Computed values

crystal  symmetry  case  functional  remark  result  experimental value
Ti$_3$Ir$_4$In  P4/mmm, tetragonal  Ge-on-In substitution, substitution level 1/4  DFT-HSE06  -  electronic DOS in a window of about ±0.4 eV centered on the Fermi energy 0.349 states/eV per atom  -
V6MnIn  Pm-3  neutral In-on-Mn antisite, 32-atom cell  DFT-PBEsol  -  electronic DOS in a window of about ±0.4 eV centered on the Fermi energy 1.034 states/eV per atom  -
Ba$_2$BO$_3$Br  P$\bar{3}$m1, trigonal  -  DFT-r2SCAN  -  lattice parameter a 5.529 Å; c lattice constant 11.06 Å  a = 5.516, c = 11.019 Å
Bi$_3$Te$_2$S  P$\bar{3}$m1, trigonal  Cl-on-Te substitution (6-fold site), substitution level 1/12  GAM  doubtful: it includes the strain energy of another functional's geometry  substitution energy -1.1 eV  -
Y$_2$ScInN$_4$  Pmm2, orthorhombic  neutral Sc-on-Y antisite (site 1 of 2), 32-atom simulation cell, with respect to the elemental phases  DFT-HSE06  doubtful: it includes the strain energy of another functional's geometry  defect formation enthalpy ΔH$_f$ -0.3 eV  -
MgSn$_5$  P$\bar{6}$2m, hexagonal  neutral Sn-on-Mg antisite, 36-atom host supercell  DFT-r2SCAN  doubtful  electronic DOS in a window of about ±0.4 eV centered on the Fermi energy 0.473 states/eV per atom  -
Sc$_2$N  I4$_1$/amd, tetragonal  -  DFT-r2SCAN  -  average volume per atom 16 Å³ per atom  -
Sc2InN3  C2/c  -  HISS  -  calculated minimum direct energy gap 3.161 eV  -
Ca$_2$HgBr$_6$  C2/m, monoclinic  -  GLLB-SC  doubtful  hole eff. mass (directional harmonic avg.) 1.263 m_0  -
Mg2Sc3Ag  P4/mmm  neutral Mg vacancy, 24-atom cell, from the pure elements  DFT-HSE06  doubtful: it includes the strain energy of another functional's geometry  defect formation enthalpy ΔH$_f$ 1.8 eV  -
TiCo$_2$P$_2$  P$\bar{3}$m1, trigonal  -  DFT-r2SCAN  -  lattice parameter a 3.593 Å; c lattice constant 5.732 Å  -
La$_2$PdNiCu  P2$_1$/m, monoclinic  -  DFT-r2SCAN  -  bulk modulus B 56 GPa  -
Au$_2$AgZn$_4$(10$\bar{1}$1) slab  R$\bar{3}$m, rhombohedral  film thickness 3.7 Å  DFT-r2SCAN  -  electronic DOS in a window of about ±0.2 eV centered on the Fermi energy 0.277 states/eV per atom  -
SnSi$_{11}$  P31m, trigonal  neutral H interstitial defect, 36-atom cell, Si-rich growth conditions  optPBE-vdW  doubtful: it includes the strain energy of another functional's geometry  defect formation enthalpy ΔH$_f$ 1.5 eV  -
Mg$_2$Zn$_3$S$_4$Se(100) slab  I$\bar{4}$m2, tetragonal  film thickness 5.8 Å  r2SCAN+D3(BJ)  -  ionization potential 6.0 eV  -
Zr$_4$FeCo  I422, tetragonal  neutral Zr vacancy defect, 24-atom simulation cell, with respect to the elemental phases  DFT-HSE06  doubtful: it includes the strain energy of another functional's geometry  defect formation enthalpy ΔH$_f$ 3.0 eV  -